Crystal  Space group  System  Functional  Result  experiment
dehydroxylated pyrophyllite (Al2Si4O11)  P-1  +1.5% biaxial strain in the (001) plane  r2SCAN+D3(BJ)  strain energy 5.510 meV atom⁻¹; avg. in-plane stress (+ = tension) 4.750 GPa  -
rock-salt ZrN  -  +1.5% [111] uniaxial strain  PET-OMAD-S (machine-learned potential)  V/N 11.8 Å3/atom  unstrained ZrN (Fm-3m): volume = 11.99 Å³/atom (diffraction)